{"compound": "ordered Ta0.5Nb0.5N", "space_group": "Amm2", "system": "+0.5% axial strain in the [100] direction", "method": "r²SCAN", "V/N [Å3/atom]": 10.7}
{"compound": "ordered ZnGa0.5Al1.5O4", "space_group": "R-3m", "method": "WC", "V/N [Å3/atom]": 9.8}
{"compound": "La2ScAlO6", "space_group": "R-3", "method": "GGA-PBE", "V/N [Å3/atom]": 12.3}
{"compound": "ordered Al0.5Ga0.5N", "space_group": "Cm", "method": "MACE-MPA-0 (machine-learned potential)", "V/N [Å3/atom]": 11.2}
{"compound": "KLaO6Ru2", "space_group": "Amm2", "method": "MACE-MPA-0+D3(BJ) (machine-learned potential)", "V/N [Å3/atom]": 12.4}
{"compound": "rock-salt LiCl", "space_group": "Fm-3m", "system": "-2% biaxial strain in the (001) plane", "experiment": "unstrained LiCl (Fm-3m): volume 17.00 Å³/atom (diffraction)", "method": "PBE+D4", "V/N [Å3/atom]": 16.0}
{"compound": "N2WZr", "space_group": "R-3m", "method": "SevenNet-l3i5 (machine-learned potential)", "remark": "doubtful: it relaxed to a cell whose proportions differ from the given one's by over 8%", "V/N [Å3/atom]": 11.3}
{"compound": "YZn5", "space_group": "P6/mmm", "experiment": "volume 17.00 Å³/atom (diffraction)", "method": "PET-OMAD-S (machine-learned potential)", "V/N [Å3/atom]": 16.2}
{"compound": "ordered Zr0.5Ti0.5O2", "space_group": "Cmmm", "system": "biaxially strained by +0.8% in the (100) plane", "method": "GGA-PBEsol", "V/N [Å3/atom]": 11.7}
{"compound": "B3N5Sb2", "space_group": "Fmm2", "method": "rev-vdW-DF2", "V/N [Å3/atom]": 12.3}
{"compound": "CaCdO4Zn2", "space_group": "Pm", "method": "GGA-PBEsol", "V/N [Å3/atom]": 13.6}
{"compound": "ordered CuS0.5Te0.5", "space_group": "Cm", "method": "GGA-PBEsol", "V/N [Å3/atom]": 20.1}
{"compound": "KSbZn", "space_group": "P6_3mc", "experiment": "KSbZn (P63/mmc): volume 31.24 Å³/atom (diffraction)", "method": "GGA-PBEsol", "V/N [Å3/atom]": 34.4}
{"compound": "ClGa2P", "space_group": "R3m", "method": "rev-vdW-DF2", "V/N [Å3/atom]": 25.5}
{"compound": "BaPd2Sb2", "space_group": "P4/mmm", "method": "r²SCAN", "V/N [Å3/atom]": 25.9}
{"compound": "ordered CdS0.5Se0.5", "space_group": "P-4m2", "system": "biaxially strained by -3.6% in the (001) plane", "method": "PET-OMAD-S (machine-learned potential)", "V/N [Å3/atom]": 25.8}
{"compound": "Co2MgO3", "space_group": "P3m1", "system": "P = 16 GPa", "method": "GGA-PBEsol", "V/N [Å3/atom]": 10.1}
{"compound": "ordered Mg0.5Zn0.5SiO3", "space_group": "C2/c", "method": "r²SCAN", "V/N [Å3/atom]": 10.9}
{"compound": "Cu2S", "space_group": "Pn-3m", "system": "biaxially strained by -1.5% in the (001) plane", "experiment": "unstrained Cu2S (P43212): volume 15.02 Å³/atom (diffraction)", "method": "DFT-LDA", "V/N [Å3/atom]": 18.7}
{"compound": "AgCoGaSb", "space_group": "Pmn2_1", "method": "PET-OMat-S (machine-learned potential)", "V/N [Å3/atom]": 17.6}
{"compound": "ordered Cd0.5Zn0.5S", "space_group": "P6_3mc", "system": "biaxially strained by +2% in the (10-10) plane", "method": "DFT-LDA", "V/N [Å3/atom]": 21.8}
{"compound": "AsBaFZn", "space_group": "P4/nmm", "method": "GGA-PBE", "V/N [Å3/atom]": 21.9}
{"compound": "Ag2Au3In2Sb3", "space_group": "Pm", "method": "r²SCAN", "V/N [Å3/atom]": 23.2}
{"compound": "N2SnZn", "space_group": "R3m", "system": "P = 9 GPa", "method": "GGA-PBEsol", "V/N [Å3/atom]": 12.8}